| Formula | Symmetry | System | Theory | Result | measured |
|---|---|---|---|---|---|
| SrP | P-62m | - | PBEsol | volume 27 Å³/atom | volume 28.14 Å³/atom (diffraction) |
| LaFBr2 | P63/mmc | +1.5% uniaxial strain along [11-20] | PET-MAD-S 1.6+D3(BJ) (machine-learned potential) | energy relative to the unstrained cell 1.378 meV/atom; uniaxial stress, positive in tension 1.105 GPa | - |
| Rh3Ge2 | P-3m1 | - | optB88-vdW | volume 16 Å³/atom | - |
| Zn2Cd2MgO5 | R3m | -1% biaxial strain in the (10-10) plane | r2SCAN+rVV10 | energy relative to the unstrained cell 1.386 meV/atom; mean in-plane stress, positive in tension -1.643 GPa | - |